{"compound": "Cs2CdCl4", "space_group": "C2/m, no. 12", "method": "DFT (PBE)", "magnetic moment [Bohr magnetons per atom]": 0.0}
{"compound": "CsRb2InF6", "space_group": "Pc, no. 7", "method": "r2SCAN meta-GGA", "formation energy per atom [eV/atom]": -3.0}
{"compound": "C15 GdPt2", "method": "DFT (PBE)", "formation energy per atom [eV/atom]": -1.1, "experimental value": "formation enthalpy -299.9 kJ/mol (powder, direct synthesis calorimetry)"}
{"compound": "TlBe2F5", "space_group": "P321, no. 150", "method": "r²SCAN+rVV10", "volume [Å³ per atom]": 14, "experimental value": "TlBe2F5 (P2/c): volume 14.79 Å³/atom (diffraction)"}
{"compound": "RbScCrF6", "space_group": "P4mm", "method": "r²SCAN+U", "theoretical minimum direct band gap [eV]": 2.30}
{"compound": "CaZnPb", "space_group": "P6_3/mmc, no. 194", "method": "HSE06 hybrid DFT", "theoretical energy gap [eV]": 0.0}
{"compound": "LaTiO3", "space_group": "R-3c, no. 167", "method": "r²SCAN+U", "bulk modulus K [GPa]": 178}
{"compound": "ZnIn2At4", "space_group": "P2_1, no. 4", "method": "HSE06 hybrid DFT", "theoretical minimum direct band gap [eV]": 2.15}
{"compound": "Ca2AsCl", "space_group": "R-3m, no. 166", "method": "HSE06 hybrid DFT", "theoretical minimum direct band gap [eV]": 2.13}
{"compound": "Mn2O3(OH)", "space_group": "P2_1/m, no. 11", "method": "r²SCAN+rVV10", "largest atom-resolved magnetic moment [μ_B]": 3.19, "saturation magnetic polarisation Js [T]": 0.18, "E(lowest non-FM order) − E(FM) [meV per magnetic atom]": -30.7}
{"compound": "La2NiGeO6", "space_group": "R-3, no. 148", "method": "r²SCAN+U", "D_calc [g cm⁻³]": 7.13}
{"compound": "Y3Ga5", "space_group": "Fdd2, no. 43", "method": "DFT (PBE)", "D_calc [g cm⁻³]": 5.66, "E_compound − E_competing phases [meV per atom]": 117, "cohesive energy [eV/atom]": 3.77, "electronic density of states at the Fermi level N(EF) [per eV per atom]": 0.73}
{"compound": "CsCu3Cd2S4", "space_group": "I-4m2, no. 119", "method": "HSE06 hybrid DFT", "theoretical energy gap [eV]": 1.4}
{"compound": "ZnAl2Te4", "space_group": "Pc, no. 7", "method": "r2SCAN meta-GGA", "formation energy per atom [eV/atom]": -0.6}
{"compound": "InTe2O5F", "space_group": "C222_1, no. 20", "method": "r2SCAN meta-GGA", "D_calc [g cm⁻³]": 5.86, "E_compound − E_competing phases [meV per atom]": -1, "cohesive energy [eV/atom]": 3.94}
{"compound": "RbCeHgSe3", "space_group": "Cmcm", "method": "r²SCAN+rVV10", "magnetic moment [Bohr magnetons per atom]": 0.0}
{"compound": "HoAu7", "space_group": "Fm-3m, no. 225", "method": "vdW-DF3-opt2", "formation energy per atom [eV/atom]": -0.3}
{"compound": "CoRuF6", "space_group": "P-1", "method": "r²SCAN+U", "magnetic moment [Bohr magnetons per atom]": 0.0}
{"compound": "FePdF6", "space_group": "C2/m, no. 12", "method": "r²SCAN+U", "magnetic moment [Bohr magnetons per atom]": 0.5}
{"compound": "K2ScInSe4", "space_group": "P2/m", "method": "r²SCAN+rVV10", "formation energy per atom [eV/atom]": -1.4}
{"compound": "K7I5", "space_group": "C2/m, no. 12", "method": "HSEsol", "theoretical energy gap [eV]": 0.9}
{"compound": "RbLa(CO3)2", "space_group": "Pmc2_1, no. 26", "method": "DFT (PBE)", "magnetic moment [Bohr magnetons per atom]": 0.0}
{"compound": "Ni5In2Si6O20", "space_group": "P-1, no. 2", "method": "r²SCAN+U", "formation energy per atom [eV/atom]": -2.3}
{"compound": "FeNiP", "space_group": "P4/nmm, no. 129", "method": "r2SCAN meta-GGA", "magnetic moment [Bohr magnetons per atom]": 0.0}